Simulation summary

LiFeAs in P4/nmm; SevenNet-l3i5 (machine-learned potential); atomic volume 15.1 Å^3/atom [lab value: volume 14.94 Å³/atom (100 K, diffraction)]
orthorhombic ordered W$_{0.5}$Mo$_{0.5}$Te$_2$ in Pmma; rVV10; atomic volume 26.6 Å^3/atom
hexagonal BN in P$\bar{6}$m2, (0001) in-plane biaxial strain of -1%; GFN1-xTB (tight binding); atomic volume 9.1 Å^3/atom [lab value: unstrained BN (F-43m): volume 5.91 Å³/atom (diffraction)]
cubic CsCu$_3$HfSe$_4$ in P$\bar{4}$3m; GGA-PBEsol; atomic volume 28.1 Å^3/atom
monoclinic Fe$_3$Pt$_3$PdNi$_5$ in Pm; PET-OMat-S (machine-learned potential); atomic volume 12.8 Å^3/atom
LiCuS in F-43m; r²SCAN; atomic volume 14.1 Å^3/atom
K2Te in Fm-3m; r²SCAN+rVV10; atomic volume 44.8 Å^3/atom [lab value: volume 45.15 Å³/atom (diffraction)]
SrYMg4 in P63mc; PET-OMat-S (machine-learned potential); atomic volume 28.2 Å^3/atom
rhombohedral ordered NaTa$_{0.5}$Nb$_{0.5}$O$_3$ in R3, (0001) in-plane biaxial strain of -1.5%; PET-OMat-S (machine-learned potential); atomic volume 13.2 Å^3/atom
Ru3Ir in Pmm2, -0.75% biaxial strain in the (010) plane; PET-MAD-S 1.6 (machine-learned potential); atomic volume 13.6 Å^3/atom
Sc5YN6 in C2/m; PET-MAD-S 1.6 (machine-learned potential); atomic volume 11.9 Å^3/atom
trigonal Ru$_3$Co$_6$Cu$_5$ in P3m1, uniaxial strain ε = +1% along [0001]; PET-OMat-S (machine-learned potential); atomic volume 12.0 Å^3/atom
rhombohedral LiOsO$_3$ in R$\bar{3}$c; PET-OMAD-S (machine-learned potential); atomic volume 9.7 Å^3/atom
trigonal Al$_6$N$_2$As$_3$Sb in P3m1; PBEsol+D3; atomic volume 19.1 Å^3/atom
CsCl-type IrAl; rSCAN; atomic volume 13.4 Å^3/atom
orthorhombic NbWO$_4$ in Cmmm, (100) in-plane biaxial strain of -0.8%; LDA; atomic volume 11.0 Å^3/atom
AlB2-type ZrB$_2$ in P6/mmm; SCAN; atomic volume 10.2 Å^3/atom [lab value: volume 10.18 Å³/atom (diffraction)]
orthorhombic Ti$_8$CN$_3$ in C222, (001) in-plane biaxial strain of +2%; GFN1-xTB (tight binding); atomic volume 12.6 Å^3/atom
orthorhombic YGa$_3$N$_4$ in Pmmm; GGA-PBEsol; atomic volume 10.8 Å^3/atom
rutile VO$_2$; GGA-PBEsol; atomic volume 9.7 Å^3/atom [lab value: volume 9.77 Å³/atom (diffraction)]
Zr2N2S in P63/mmc, at 1.5 GPa; PET-MAD-S 1.6+D3(BJ) (machine-learned potential); atomic volume 14.3 Å^3/atom [lab value: Zr2N2S (P63/mmc) at ambient pressure: volume 14.47 Å³/atom (diffraction)]
Hf3W3Al2C4 in P3m1; SevenNet-l3i5 (machine-learned potential); atomic volume 14.0 Å^3/atom
SiO2 in Pna21, -1.5% uniaxial strain along [001]; GGA-PBE; atomic volume 15.2 Å^3/atom [lab value: unstrained SiO2 (P3221): volume 12.56 Å³/atom (diffraction)]
monoclinic ordered GaAs$_{0.75}$P$_{0.25}$ in Cm, (001) in-plane biaxial strain of -3%; PET-MAD-S 1.6 (machine-learned potential); atomic volume 21.3 Å^3/atom